wurtzite indium antimonide
functional: r²SCAN+rVV10
linear thermal expansion coefficient αa at 300 K: 4.8 ppm/°C
axial thermal expansivity (1/b)(db/dT) at 300 K: 4.8 ppm/°C
lattice thermal expansion coefficient (1/c)(dc/dT) at 300 K: 5.4 ppm/°C
expt.: InSb (F-43m): linear thermal expansion coefficient = 4.9 10⁻⁶/K (293 to 333 K); InSb (I, F-43m): linear thermal expansion coefficient = 5.04 10⁻⁶/K (single crystal, 300 K)

rhombohedral BiFeO3 (R3c)
functional: r²SCAN+U
linear thermal expansion coefficient αa at 300 K: 7.1 ppm/°C
axial thermal expansivity (1/b)(db/dT) at 300 K: 7.1 ppm/°C
lattice thermal expansion coefficient (1/c)(dc/dT) at 300 K: 12.9 ppm/°C
expt.: BiFeO3 (R3c): linear thermal expansion coefficient = 19 10⁻⁶/K (out-of-plane, polycrystalline film on Pt/Si substrate, under in-plane compressive stress, XRD)

AlB2-type manganese diboride
functional: DFT-r2SCAN
linear thermal expansion coefficient αa at 300 K: 5.7 ppm/°C
axial thermal expansivity (1/b)(db/dT) at 300 K: 5.7 ppm/°C
lattice thermal expansion coefficient (1/c)(dc/dT) at 300 K: 13.4 ppm/°C
expt.: linear thermal expansion coefficient = 5.1 10⁻⁶/K (in the basal plane, 300 K, high-temperature X-ray powder diffraction), linear thermal expansion coefficient = 14.6 10⁻⁶/K (along c, 300 K, high-temperature X-ray powder diffraction)